DFT results

GGA-PBEsol predicts that tetragonal Cd2Pt2La (space group I4/mmm, No. 139) has a volumetric mass density of 11.75 g cm⁻³ and a total density of states (TDOS) at E_F of 0.46 per eV per atom.
r²SCAN gives hexagonal IrCeSb (space group P63mc, No. 186) a volumetric mass density of 10.99 g cm⁻³, a cohesive energy (E_coh) of 5.47 eV atom⁻¹ and a total density of states (TDOS) at E_F of 0.157 per eV per atom.
r2SCAN+rVV10 gives hexagonal CuLi8N3 (space group P6/mmm, No. 191) a volumetric mass density of 2.10 g cm⁻³, a decomposition energy (negative if stable) of 28 meV/atom and a cohesive energy (E_coh) of 3.04 eV atom⁻¹.
In the lab, Y2O3 (Ia-3) shows a density of 5.01 g/cm³ (298 K) and a cohesive energy of 7.21 eV per atom (with the zero-point motion left in, extrapolated to 0 K, from enthalpies of formation and atomisation). r²SCAN gives rhombohedral Y2O3 (yttrium(III) oxide) (space group R-3c, No. 167) a volumetric mass density of 5.15 g cm⁻³, a decomposition energy (negative if stable) of 50 meV/atom and a cohesive energy (E_coh) of 7.17 eV atom⁻¹.
HSE gives Li2PdH2 (space group I4/mmm) a volumetric mass density of 4.14 g cm⁻³.
In experiments on CsCaCl3 (Pm-3m), the density is 2.9 g/cm³. r²SCAN predicts that cubic perovskite CsCaCl3 (space group Pm-3m) has a volumetric mass density of 2.93 g cm⁻³, a decomposition energy (negative if stable) of -17 meV/atom and a cohesive energy (E_coh) of 3.95 eV atom⁻¹.
In experiments on RbH2PO4 (tetragonal, I-42d), the density is 2.8 g/cm³ (single crystal, 298 K). r²SCAN predicts that ferroelectric RbH2PO4 (space group Fdd2) has a volumetric mass density of 2.85 g cm⁻³, a decomposition energy (negative if stable) of -17 meV/atom and a cohesive energy (E_coh) of 4.48 eV atom⁻¹.
GGA-PBE predicts that trigonal Rb3Cl2 (space group P-3m1, No. 164) has a volumetric mass density of 2.28 g cm⁻³, a decomposition energy (negative if stable) of 33 meV/atom, a cohesive energy (E_coh) of 2.59 eV atom⁻¹ and a total density of states (TDOS) at E_F of 0.19 per eV per atom.